Simulation summary

compound & symmetry & system & method & computed minimum direct energy gap [eV] & experimental value \\
\hline
SrBrI & P3m1 & - & HSE06@PBE & 5.036 & SrBrI (Pnma): optical gap 5.7 eV (78 K) \\
cubic Rb$_{2}$SiF$_{6}$ & - & +1% [001] uniaxial strain, lateral dimensions fixed & DFT-HSE06 & 9.071 & - \\
rhombohedral ZnSiO$_{3}$ & R32 & - & HSE06@PBE & 5.378 & - \\
rhombohedral BiSbTe$_{3}$ & R3m & - & GW (G0W0@PBE) & 0.531 & - \\
CdSMoO$_{6}$ & - & 2D sheet & DFT-PBEsol & 3.145 & - \\
orthorhombic HgSO$_{4}$ & Pmn2$_{1}$ & - & HSE06@PBE & 3.583 & - \\
monoclinic Au$_{4}$N$_{3}$Cl$_{3}$ & C2 & - & revPBE & 0.788 & - \\
hexagonal InAlS$_{3}$ & P6$_{3}$/mmc & -1% strain applied along the [11$\bar{2}$0] axis & DFT (LDA) & 1.137 & - \\